Simulation summary

PBEsol predicts that F9Sc2Y (Cmmm, #65) has a bulk modulus of 89 GPa. r2SCAN+D3(BJ) predicts that Hg2Zn2S3Se (Pm) (remark: doubtful: it includes the strain energy of another functional's geometry) has an energy of formation of -0.57 eV/atom. PBEsol gives a two-dimensional (2D) nanosheet of GaS (in-plane strain: +1.5%, biaxial) an ionization energy of 6.13 eV. PBE predicts that CoInNi (P6_3/mmc, #194) (at 12 GPa) has a change in volume of -7.343 %. LDA gives Ga2AsBr (R3m) (+1% biaxial strain in the (0001) plane, other dimensions held) a computed band gap of 1.04 eV. PET-OMat-S (machine-learned potential) gives ordered Ta0.5Nb0.5N (Fdd2, #43) a transverse speed of sound in a polycrystal of 4.404 km/s and an elastic Debye temperature of 652.3 K. PW91 predicts that AlGa2SbAs2 (P3m1) (+3% biaxial strain in the (10-10) plane, other dimensions held) (remark: doubtful: it includes the strain energy of another functional's geometry) has an energy relative to the unstrained cell of -3.046 meV/atom. GW (G0W0 from PBE) gives F2HNa (R-3m, #166) a computed smallest direct gap of 11.34 eV. PBE gives ordered Ba0.5Ca0.5TiO3 (R3m, #160) a hole mass (harmonic mean over directions) of 1.346 m_e. LDA (VWN) gives TaW2 (P-3m1, #164) (constrained to the W2Mo lattice) a computed band gap of 0.00 eV. SevenNet-0 (machine-learned potential) gives AgF3Rb (I4/mcm, #140) (remark: doubtful) a volume of 17.4 Å³/atom. As measured, it has a volume of 16.94 Å³/atom (diffraction). PET-OMat-S (machine-learned potential) predicts that ordered ZnS0.625Se0.375 (P3m1, #156) (uniaxial strain ∥ [1-100]: -1%) has an energy relative to the unstrained cell of 0.537 meV/atom and a uniaxial stress, positive in tension of -0.819 GPa.